Computed values

compound; space group; system; experiment; theory; remark; result
intermetallic Mg₆InBi₅; P1̄, No. 2; (010) face, film 13.1 angstroms in thickness; -; r2SCAN; -; surface energy 0.39 J/m²
intermetallic Ga₂Sn₂Bi; I4/mmm, No. 139; (101) face, film 7.5 angstroms in thickness; -; PBEsol; -; surface energy 0.44 J/m²
TlNbOBr₄; C2, No. 5; -; a = 13.049, b = 4.027, c = 7.706 Å (crystal structure determination, on the paper's own axes); rev-vdW-DF2; -; "lattice constant a 13.11 Å; lattice constant b 3.963 Å; lattice constant c 7.694 Å; density 5.519 g/cm³; mean distance to the nearest neighbour 2.454 Å; mean distance from Nb to its nearest neighbour 1.792 Å"
K₂V₂HF₃Cl₄; Fmmm, No. 69; -; -; PBEsol; -; mean distance from H to its 2 nearest neighbours 1.819 Å
Mn5Fe; P-6m2; -; -; PBEsol; -; formation energy 0.02 eV per atom
K₂SnZrSe₄ (potassium tin zirconium selenide); P2/m, No. 10; Zr-site In (In(Zr)), site fraction 1/4; -; r2SCAN; -; "lattice constant a 7.290 Å; lattice constant b 4.139 Å; lattice constant c 7.859 Å; mean distance from the doped site to its 6 nearest neighbours 2.828 Å; change in volume per atom -0.111 %"
AlB2-type tantalum diboride; P6/mmm, No. 191; Ta-site Cd (Cd(Ta)), site fraction 1/24; -; r2SCAN; -; substitution energy 4.57 eV
SrV₂P₄O₁₄; P1̄, No. 2; O-site Cl (Cl(O)) (site 5 of 7), site fraction 1/28; -; PBE0; -; "calculated gap between filled and empty levels 2.179 eV; net spin moment of the cell 9 μB; largest spin moment on one atom 2.357 μB"
CsScS₂ (cesium scandium sulfide); R3m, No. 160; neutral S vacancy (V(S)) (site 2 of 2), 28-atom cell, chemical potentials of the pure elements; -; r²SCAN+rVV10; -; formation energy 4.90 eV
intermetallic Nb₂Cu; I4/mcm, No. 140; (101) face, film 7.6 angstroms in thickness; -; PBEsol; -; density of states within about 0.2 eV of the Fermi level 1.264 states/eV per atom
Eu₂O₂S; P3̄m1, No. 164; (112̄0) face, film 3.8 angstroms in thickness; -; r2SCAN; doubtful: it includes the strain energy of another functional's geometry; surface energy 1.03 J/m²
intermetallic FeOsIn₆; Pmn2₁, No. 31; -; -; PBEsol; -; "median energy of the optical transitions 2.242 eV; energy of mixing from OsIn3 and FeIn3 in the P42/mnm structure 2.707 meV/atom"